{"compound": "orthorhombic O4 Si1 Ti1", "space_group": "Cmmm, no. 65", "method": "DFT (r2SCAN)", "ΔEf [eV/atom]": -3.07}
{"compound": "cubic K2 Se1", "space_group": "Fm-3m, no. 225", "system": "using the K2S cell parameters", "method": "DFT-PBEsol", "average nearest-neighbor distance [angstrom]": 3.168, "average Se-site bond length (8 nearest neighbors) [angstrom]": 3.168}
{"compound": "orthorhombic Ca1 N2 Sr1 Zn1", "space_group": "Cmcm, no. 63", "method": "DFT-PBEsol", "incompressibility [GPa]": 78}
{"compound": "fcc Pd", "system": "uniaxially strained by +1.2% along [001]", "method": "MEAM (force field)", "cell volume per atom [Å3/atom]": 14.7, "lab value": "unstrained Pd (Fm-3m): volume 14.71 Å³/atom (diffraction)"}
{"compound": "tetragonal rutile SnO2", "system": "Pnnm before geometry optimization", "method": "rSCAN", "calculated minimum direct energy gap [eV]": 1.579, "lab value": "band gap 3.6 eV (n-type)"}
{"compound": "fluorite-type PtAl2", "space_group": "Fm-3m, no. 225", "method": "PBE+rVV10L", "wavenumber of the lowest-lying optical phonon at the Brillouin zone centre (negative if imaginary) [cm-1]": 233.0}
{"compound": "B2 WMo", "space_group": "Pm-3m", "method": "DFT (r2SCAN)", "D(E) averaged from about 0.2 eV below to about 0.2 eV above EF [states/eV per atom]": 0.469, "average band velocity magnitude at EF [10⁵ m/s]": 6.530}
{"compound": "cubic ordered CdTe0.75S0.25", "space_group": "P-43m, no. 215", "method": "DFT (LDA)", "cell volume per atom [Å3/atom]": 30.2}
{"compound": "NaCl-type CsF", "system": "under biaxial strain of -1% in the (001) plane", "method": "DFT (r2SCAN)", "conduction-band effective mass [m_0]": 0.59}
{"compound": "rock-salt ZrN", "space_group": "Fm-3m, no. 225", "system": "under biaxial strain of -2.25% in the (001) plane", "method": "DFT-PBEsol", "wavenumber of the lowest-lying optical phonon at the Brillouin zone centre (negative if imaginary) [cm-1]": 477.0, "ρph(300 K) in the ab plane [μΩ cm]": 8.928, "phonon resistivity ρph parallel to c at T = 300 K [μΩ cm]": 12.46, "electron-phonon mass enhancement parameter λ": 0.664, "mean free path of electrons at 300 K [nm]": 6.811, "lab value": "unstrained ZrN (Fm-3m): electron–phonon coupling constant 0.627 (by McMillan's formula from the critical temperature); unstrained ZrN (NaCl type, Fm-3m): resistivity 14 μΩ cm; unstrained ZrN (cubic (A1), Fm-3m): resistivity 13.6 μΩ cm"}
{"compound": "rock-salt BaS", "system": "under biaxial strain of +2.4% in the (001) plane", "method": "PET-OMat-S+D3(BJ) (machine-learned potential)", "cell volume per atom [Å3/atom]": 33.9, "lab value": "unstrained BaS (Fm-3m): volume 32.58 Å³/atom (diffraction)"}
{"compound": "tetragonal Ga1 N2 Y1", "space_group": "P-4m2, no. 115", "method": "PBEsol on HSE06 bands + SOC", "remark": "doubtful", "orientation-averaged electron mobility at 300 K [cm2/V·s]": 507.9, "basal-plane electron mobility at 300 K [cm2/V·s]": 496.5, "mean mobility of electrons parallel to the strained plane at T = 300 K [cm2/V·s]": 513.7, "mobility of electrons along the normal to the strained plane at T = 300 K [cm2/V·s]": 496.5}
{"compound": "antifluorite Rb2S", "space_group": "Fm-3m, no. 225", "system": "under uniaxial strain of +2.25% in the [001] direction, other dimensions fixed", "method": "PW91", "calculated band gap [eV]": 2.01}
{"compound": "rhombohedral Cu1 In1 O2", "space_group": "R-3m, no. 166", "system": "using the LaCuO2 cell parameters", "method": "DFT-PBEsol", "remark": "doubtful", "D(E) averaged from about 0.2 eV below to about 0.2 eV above EF [states/eV per atom]": 0.240}
{"compound": "hexagonal C1 Hf1 Ti1 W1", "space_group": "P-6m2, no. 187", "method": "DFT-PBEsol", "calculated band gap [eV]": 0.00}
{"compound": "trigonal Li2 Mg1 O2", "space_group": "P-3m1, no. 164", "method": "PBE+D4", "elastic stiffness coefficient c13 [GPa]": 51.39, "elastic stiffness coefficient c33 [GPa]": 196.4, "elastic stiffness coefficient c44 [GPa]": 96.07, "ν_VRH": 0.193, "longitudinal sound velocity vl (polycrystalline) [km/s]": 9.077, "transverse wave speed cT in a polycrystalline solid [km/s]": 5.600}
{"compound": "cubic Ag1 Al2 Co1", "space_group": "Fm-3m, no. 225", "method": "PET-OMat-S (machine-learned potential)", "VRH shear modulus G [GPa]": 39.71, "Young's modulus E in the Hill approximation [GPa]": 108.0, "elastic stiffness coefficient c11 [GPa]": 151.4, "elastic stiffness coefficient c12 [GPa]": 118.0, "elastic stiffness coefficient c44 [GPa]": 70.00, "ν_VRH": 0.360}
{"compound": "hexagonal N1 Nb1", "space_group": "P-62m, no. 189", "method": "WC", "calculated band gap [eV]": 0.00, "lab value": "N1 Nb1 (phase not stated): band gap 0 eV (a metal, no gap)"}
{"compound": "NbWMoNi", "space_group": "F-43m", "method": "MACE-MPA-0 (machine-learned potential)", "cell volume per atom [Å3/atom]": 15.2}
{"compound": "rock-salt ScP", "space_group": "Fm-3m, no. 225", "method": "DFT-PBEsol", "electron-phonon mass enhancement parameter λ": 0.120, "mean free path of electrons at 300 K [nm]": 29.98}
{"compound": "cubic ordered RuGe0.5Si0.5", "space_group": "Fm-3m, no. 225", "method": "DFT (LDA)", "cell volume per atom [Å3/atom]": 12.7}
{"compound": "hexagonal ordered Si0.5Sn0.5", "space_group": "P6_3mc, no. 186", "system": "+2.25% (0001) biaxial strain, out-of-plane dimension fixed", "method": "PBE0", "calculated minimum direct energy gap [eV]": 1.163}
{"compound": "CaZn2As2", "space_group": "P-3m1", "system": "at 6 GPa", "method": "WC", "conduction-band effective mass [m_0]": 0.29}
{"compound": "tetragonal B2 C1 La1 Ni2", "space_group": "I4/mmm, no. 139", "method": "DFT-PBEsol", "a-axis length [angstrom]": 3.747, "length of lattice vector c [angstrom]": 9.724, "ρ_calc [g/cm³]": 7.054, "average nearest-neighbor distance [angstrom]": 1.886, "lab value": "a = 3.793 Å (298 K)"}
{"compound": "rock-salt YN", "method": "PET-OMAD-S (machine-learned potential)", "cell volume per atom [Å3/atom]": 14.3, "lab value": "volume 14.50 Å³/atom (diffraction)"}
{"compound": "AlB2-type TaB2", "space_group": "P6/mmm, no. 191", "system": "uniaxially strained by -3.6% along [11-20]", "method": "DFT (r2SCAN)", "D(E) averaged from about 0.2 eV below to about 0.2 eV above EF [states/eV per atom]": 0.321, "average band velocity magnitude at EF [10⁵ m/s]": 8.973, "isotropically averaged Drude plasma energy [eV]": 9.375, "orientationally averaged ρλ figure of merit [10⁻¹⁶ Ω m²]": 5.682, "ΔE vs. the undeformed cell [meV per atom]": 20.91, "stress along the uniaxial loading direction (positive for tension) [GPa]": -21.14}
{"compound": "trigonal C1 N2 Ta2 V1", "space_group": "P3m1, no. 156", "system": "using the Ta2NbCN2 cell parameters", "method": "DFT-PBEsol", "D(E) averaged from about 0.2 eV below to about 0.2 eV above EF [states/eV per atom]": 0.537, "isotropically averaged Drude plasma energy [eV]": 3.529, "free-carrier plasma energy in the ab plane [eV]": 4.245, "intraband plasma frequency ωp (E ∥ c) [eV]": 1.151, "orientationally averaged ρλ figure of merit [10⁻¹⁶ Ω m²]": 13.19, "ρλ figure of merit for basal-plane transport [10⁻¹⁶ Ω m²]": 9.096}
{"compound": "B2 PdCu", "space_group": "Pm-3m", "system": "at 20 GPa", "method": "DFT (r2SCAN)", "electron-phonon mass enhancement parameter λ": 0.096, "mean free path of electrons at 300 K [nm]": 37.69}
{"compound": "Ga2AlN3", "space_group": "I-4m2", "system": "-1% biaxial strain in the (001) plane", "method": "DFT-PBEsol", "transverse wave speed cT in a polycrystalline solid [km/s]": 4.558, "elastic Debye temperature θD [K]": 679.6}
{"compound": "rock-salt LaP", "space_group": "Fm-3m", "method": "DFT-PBEsol", "cell volume per atom [Å3/atom]": 26.7, "lab value": "volume 27.34 Å³/atom (diffraction)"}
{"compound": "trigonal N2 Si1 Zn1", "space_group": "P3m1, no. 156", "system": "under biaxial strain of +2% in the (10-10) plane", "method": "DFT-PBE", "calculated minimum direct energy gap [eV]": 0.422}
{"compound": "cubic Mo1 Ru3", "space_group": "Pm-3m, no. 221", "method": "AM05", "remark": "doubtful", "average band velocity magnitude at EF [10⁵ m/s]": 5.126}